First-principles data

With HSE06, we obtain for K2CuP (space group Cmcm) a theoretical minimum direct energy gap of 1.99 eV.

With HSE06, we obtain for hexagonal La₂Cu₃As₃ (space group P6₃22, No. 182) a theoretical minimum direct energy gap of 0.82 eV.

Calculations on orthorhombic K₂SrBr₃Cl (space group Pnnm, No. 58) with HSE06 yield a theoretical minimum direct energy gap of 5.56 eV.

With HSE06, we obtain for orthorhombic TiGeO₄ (space group Pnc2, No. 30) a theoretical minimum direct energy gap of 4.43 eV.

With HSE06+D3, we obtain for orthorhombic Al₂TeSe₂ (space group Imm2, No. 44) a theoretical minimum direct energy gap of 0.97 eV and a crystallographic density Dx of 4.40 g/cm^3.

Calculations on cubic BaTiO₃ (space group Pm3̄m, No. 221) with r²SCAN yield a theoretical minimum direct energy gap of 2.28 eV. Experiment gives it a band gap of 3.41 eV (thermal gap from high-temperature equilibrium conductivity (above 600 C), conductivity minimum vs PO2).

With HSE06, we obtain for tetragonal Tl₃AlSe₄ (space group I4̄2m, No. 121) a theoretical minimum direct energy gap of 1.20 eV.

With HSE06, we obtain for monoclinic Tl₂Cu₂ThSe₄ (space group C2/m, No. 12) a theoretical minimum direct energy gap of 1.75 eV.

With HSE06, we obtain for orthorhombic RbOH (space group Pnma, No. 62) a theoretical minimum direct energy gap of 5.32 eV.

Calculations on rhombohedral KPF₆ (space group R3̄, No. 148) with HSE06 yield a theoretical minimum direct energy gap of 10.09 eV.

With PBEsol, we obtain for Bi2O2Se (space group I4/mmm) a theoretical minimum direct energy gap of 1.44 eV.

Calculations on trigonal CuScS₂ (space group P3m1, No. 156) with r²SCAN yield a theoretical minimum direct energy gap of 1.74 eV. As measured, it has a smallest direct gap of 2.3 eV (optical absorption).

Calculations on rhombohedral Nd₂MgTiO₆ (space group R3̄, No. 148) with HSE06 (remark: 4f levels left out) yield a theoretical minimum direct energy gap of 4.99 eV.

Calculations on MoTeO6 (space group R-3) with HSE06 yield a theoretical minimum direct energy gap of 3.46 eV.

Calculations on tetragonal Ag₅Ga₅Te₆S₄ (space group I4̄2d, No. 122) with r²SCAN+rVV10 yield a theoretical minimum direct energy gap of 0.85 eV.

With HSE06, we obtain for cubic KNaMg₂H₆ (space group Fm3̄m, No. 225) a theoretical minimum direct energy gap of 4.24 eV.

With r²SCAN, we obtain for Lu2MgSe4 (space group R-3m) a theoretical minimum direct energy gap of 3.23 eV.

Calculations on rhombohedral TlGaF₆ (space group R3̄, No. 148) with HSE06 yield a theoretical minimum direct energy gap of 4.85 eV.

Calculations on monoclinic GaRuCl₅ (space group C2/c, No. 15) with HSE06 yield a theoretical minimum direct energy gap of 2.41 eV.

With HSE06, we obtain for orthorhombic WMo₂S₆ (space group Cmcm, No. 63) a theoretical minimum direct energy gap of 1.43 eV.

With HSE06, we obtain for monoclinic Ag₂Au₃S₅ (space group C2/m, No. 12) a theoretical minimum direct energy gap of 1.07 eV and a theoretical E_gap with SO coupling of 1.05 eV.

Calculations on monoclinic Li₂PbZnO₄ (space group P2/m, No. 10) with HSE06 yield a theoretical minimum direct energy gap of 2.64 eV.

With r²SCAN, we obtain for orthorhombic Li₅AlO₄ (space group Pmmn, No. 59) a theoretical minimum direct energy gap of 5.79 eV.

Calculations on monoclinic InTiSBr₅ (space group P2₁, No. 4) with HSE06 yield a theoretical minimum direct energy gap of 2.68 eV.